Simulation summary

ScAgTiS4 (Imma) | B3LYP | theoretical maximum bandgap in the neighbourhood of the Fermi energy: 1.169 eV | theoretical energy separation between the highest filled and lowest empty states: 1.169 eV
cubic WO3, Pt_{W} defect, 25% Pt doping | DFT-HSE06 | theoretical maximum bandgap in the neighbourhood of the Fermi energy: 1.943 eV | theoretical energy separation between the highest filled and lowest empty states: 0.000 eV | total magnetic moment per cell: 2 μB | largest on-site spin moment: 0.599 μB [measured: WO3 (P21/c): band gap = 2.8 eV (n-type)]
triclinic CsLi2YBr6 (P1, No. 1) | r²SCAN+D3(BJ) | theoretical maximum bandgap in the neighbourhood of the Fermi energy: 4.769 eV | theoretical energy separation between the highest filled and lowest empty states: 4.769 eV
ilmenite CoMnO3, neutral Mn_{i} defect, 40-site supercell | DFT-HSE06 | theoretical maximum bandgap in the neighbourhood of the Fermi energy: 1.158 eV | theoretical energy separation between the highest filled and lowest empty states: 1.158 eV | total magnetic moment per cell: 3 μB | largest on-site spin moment: 3.891 μB
CsRbAgSb (P21/m), neutral Ag vacancy, 32-atom cell | DFT-r2SCAN | theoretical maximum bandgap in the neighbourhood of the Fermi energy: 1.223 eV | theoretical energy separation between the highest filled and lowest empty states: 0.000 eV
delafossite ScCuO2 (R-3m), Pt substituting for Cu, 1 in 7 | DFT-r2SCAN | theoretical maximum bandgap in the neighbourhood of the Fermi energy: 2.065 eV | theoretical energy separation between the highest filled and lowest empty states: 0.000 eV [measured: undoped ScCuO2 (3-layer polytype, R-3m): optical gap = 3.88 eV (powder, UV-vis absorption spectra)]
tetragonal Pd3NiS4 (P4_2/m, No. 84), neutral V_{Ni} defect, 32-site supercell | M11 (remark: doubtful: the run may have ended in a false, metastable or unconverged electronic or spin state) | theoretical maximum bandgap in the neighbourhood of the Fermi energy: 1.119 eV | theoretical energy separation between the highest filled and lowest empty states: 0.000 eV
orthorhombic AuAsTe (Pca2_1, No. 29) | HSE06+D3(BJ) | theoretical maximum bandgap in the neighbourhood of the Fermi energy: 0.590 eV | theoretical energy separation between the highest filled and lowest empty states: 0.590 eV
triclinic CuTiO3 (P-1, No. 2), neutral Ti_{Cu} defect, 30-site supercell | mBEEF (remark: doubtful) | theoretical maximum bandgap in the neighbourhood of the Fermi energy: 0.651 eV
cubic SrCa3O4 (Pm-3m, No. 221) | DSH | theoretical maximum bandgap in the neighbourhood of the Fermi energy: 6.852 eV | theoretical energy separation between the highest filled and lowest empty states: 6.852 eV
monoclinic Ga3B3NAs5 (P2, No. 3), neutral N_{i} defect, 24-site supercell | DFT-HSE06 | theoretical maximum bandgap in the neighbourhood of the Fermi energy: 0.234 eV | theoretical energy separation between the highest filled and lowest empty states: 0.000 eV
alpha-P3N5 (C2/c, No. 15), As_{N} defect (site 2 of 3), site fraction 1/20 | PBE0 | theoretical maximum bandgap in the neighbourhood of the Fermi energy: 5.221 eV | theoretical energy separation between the highest filled and lowest empty states: 5.221 eV [measured: P3N5 (amorphous): optical gap = 5.1 eV (film, approximate value)]
monoclinic K2H6CoP2O8 (C2/m, No. 12), neutral V_{H} defect (next to 1 P), 38-site supercell | BLYP (remark: doubtful) | theoretical maximum bandgap in the neighbourhood of the Fermi energy: 1.292 eV
CaSnO3 (Pnma), Ta substituting for Sn, 1 in 8 | LDA (VWN) | theoretical maximum bandgap in the neighbourhood of the Fermi energy: 2.654 eV | theoretical energy separation between the highest filled and lowest empty states: 0.000 eV [measured: undoped CaSnO3 (Pnma): optical gap = 4.44 eV (at an unstated temperature)]
monoclinic SnGeSeTe (Pm, No. 6), neutral V_{Te} defect, 32-site supercell | r²SCAN0+SOC | theoretical maximum bandgap in the neighbourhood of the Fermi energy: 0.670 eV | theoretical energy separation between the highest filled and lowest empty states: 0.670 eV
NaSr2RuO6 (P21/c) | DFT-PBEsol | theoretical maximum bandgap in the neighbourhood of the Fermi energy: 0.451 eV | theoretical energy separation between the highest filled and lowest empty states: 0.000 eV